Calculations on FeIr2Pd (R-3m) with SevenNet-l3i5 (machine-learned potential) yield a formation energy of 0.10 eV/atom. Calculations on a neutral Cu-on-U antisite in CsUCuSe3 (Cmcm) (36-atom cell) with GGA-PBEsol yield a mean radial displacement of the defect's first coordination shell (positive outward) of -0.075 Å and a largest displacement magnitude among host-lattice atoms of 0.164 Å. With r²SCAN, we obtain for an Al-on-Ge substitution (site 1 of 5) in VMo3Ge5Si3 (Pm) (1 in 10) an a-axis lattice constant of 6.250 Å, a b lattice parameter of 3.353 Å, a c lattice constant of 8.560 Å, an average distance from the dopant site to its 10 nearest neighbors of 2.750 Å and a ΔV/V (per-atom volumes) of 0.054 %. With GGA-PBEsol, we obtain for BaVF6 (R-3) a formation energy of -3.27 eV/atom. When Bi2SiO5 (Cmc21) is measured, a = 15.19, c = 5.314 Å (on the paper's own axes). Calculations on orthorhombic Bi2SiO5 (Cmc21) with HSE yield a D_calc of 7.767 g/cm³, a nearest-neighbor distance averaged over all atoms of 1.882 Å, an a-axis lattice constant of 15.30 Å, a b lattice parameter of 5.488 Å, a c lattice constant of 5.357 Å and an average nearest-neighbor distance around Si (CN = 4) of 1.634 Å. Calculations on the (100) surface of Mg4LaIr2 (P42/mnm) (8.4 Å film) with GGA-PBEsol yield an electronic density of states near the Fermi level (within about 0.2 eV) of 0.438 states/eV per atom. With GGA-PBEsol, we obtain for Ga substituting for Zr in AlB2-type ZrB2 (P6/mmm) (1 in 8) an electronic density of states near the Fermi level (within about 0.4 eV) of 0.105 states/eV per atom. Calculations on the (101) surface of MoIr5Al4 (P4/mmm) (11.4 Å film) with HSE yield an electronic density of states near the Fermi level (within about 0.2 eV) of 0.259 states/eV per atom. With EAM (force field), we obtain for Ta2W9Mo (P-3m1) a B_0 of 284 GPa. With HISS, we obtain for Ag2HgSnS3Te (Cm) (remark: doubtful) a harmonic average of the effective mass of holes over crystal directions of 0.349 m0. With r²SCAN, we obtain for a Pt-on-Ru substitution (site 1 of 2) in Ru3Rh2CoAl6 (C2/m) (1 in 6) a substitution energy of -1.08 eV. Calculations on Na2Fe2OSe2 (I4/mmm) with GGA-PBEsol yield an electronic density of states near the Fermi level (within about 0.2 eV) of 0.642 states/eV per atom, a spin polarization around the Fermi energy of -39.48 %, a G_H of 27.44 GPa, a VRH Young's modulus of 69.02 GPa, an elastic stiffness constant C11 of 99.69 GPa and an elastic stiffness constant C12 of 39.41 GPa. Calculations on the (110) surface of Cs2Ni3S4 (Fmmm) (5.0 Å film) with HSE (remark: doubtful: the cells may differ in a second way, such as a distortion that only some of them made, so their differences needn't come from the stated change) yield a calculated E_gap of 1.45 eV. Calculations on an As-on-P substitution in CaCo2P2 (P3221) (5.56% As) with PBE0 (remark: doubtful) yield a calculated maximum gap around the Fermi energy of 1.259 eV and a calculated occupied-unoccupied gap of 1.259 eV. Calculations on the (001) surface of KTlCl4 (I41/a) (7.5 Å film) with HSE yield a calculated minimum direct energy gap of 4.205 eV. With GGA-PBEsol, we obtain for a Sn-on-Cu substitution in Au2CuAlTe4 (I-42m) (1 in 4) an electronic density of states near the Fermi level (within about 0.4 eV) of 0.449 states/eV per atom. With GGA-PBEsol, we obtain for the (010) surface of Ag2Au2AsF (Fdd2) (10.7 Å film) a calculated E_gap of 0.00 eV. Calculations on P substituting for O (next to 1 Mg and 2 Mo) in wolframite-type MgMoO4 (P2/c) (12.5% P) with r²SCAN yield an a-axis lattice constant of 4.612 Å, a b lattice parameter of 6.057 Å, a c lattice constant of 5.235 Å, an average distance from the dopant site to its 3 nearest neighbors of 2.223 Å and a ΔV/V (per-atom volumes) of 10.81 %. With r²SCAN, we obtain for rock-salt ThC (Fm-3m) an electronic density of states near the Fermi level (within about 0.4 eV) of 0.413 states/eV per atom. With HSE, we obtain for BaCa3Zn2N2Sb2 (Pm) an average Ca nearest-neighbor distance of 2.392 Å and an average Ba nearest-neighbor distance of 2.791 Å. With r²SCAN, we obtain for an Au-on-Hg substitution (4-fold site) in Rb5Hg19 (I4/m) (1 in 19) a substitution energy of 0.01 eV. With MACE-MPA-0 (machine-learned potential), we obtain for Ag3BiO4 (P-43n) a V/N of 14.8 A^3/atom. With HISS+SOC, we obtain for the (010) surface of Mg2Zn3S4Se (Cm) (5.9 Å film) (remark: doubtful: it includes the strain energy of another functional's geometry) an E_surf of 0.58 J/m². Calculations on a neutral Co-on-Y antisite (next to 8 Ni) in Y3CoNi2 (P4/mmm) (24-atom cell) with r²SCAN (remark: doubtful) yield a spin polarization around the Fermi energy of 1.14 %, a total magnetic moment per cell of 6.613 μB and a largest on-site spin moment of 1.855 μB. With r2SCAN+SOC, we obtain for a neutral Ga-on-In antisite (site 1 of 2) in In2Ga3BAs6 (Pmm2) (24-atom cell, from the pure elements) (remark: doubtful: it includes the strain energy of another functional's geometry) a formation energy of -0.29 eV. With r²SCAN, we obtain for a Li-on-Mg substitution (site 3 of 5) in Mg15Sc (P-6m2) (1 in 45) an electronic density of states near the Fermi level (within about 0.4 eV) of 0.451 states/eV per atom. With GGA-PBEsol, we obtain for a neutral Ga-on-Al antisite (site 2 of 2) in InGaAl2Sb4 (Amm2) (32-atom cell) a calculated maximum gap around the Fermi energy of 0.381 eV and a calculated occupied-unoccupied gap of 0.381 eV. With GGA-PBEsol, we obtain for W2Rh9Zn (P4/mmm) a formation energy of -0.26 eV/atom. With HISS+SOC, we obtain for the (11-20) surface of SrIn2SnO6 (R-3) (5.5 Å film) a VBM depth below vacuum of 7.63 eV. With SevenNet-l3i5 (machine-learned potential), we obtain for Ag substituting for Cu in Pt2CuAl (P4/mmm) (1 in 8) a substitution energy of 0.86 eV. With HSE, we obtain for Sb substituting for Si in La2Cr2CSi2 (I4/mmm) (10% Sb) an electronic density of states near the Fermi level (within about 0.4 eV) of 0.408 states/eV per atom. With GGA-PBEsol, we obtain for a (100) thin film of TiSiSb (about 9 Å thick (on the ordered crystal's own axes), with Hf for the outermost Ti) an electronic density of states near the Fermi level (within about 0.2 eV) of 0.673 states/eV per atom.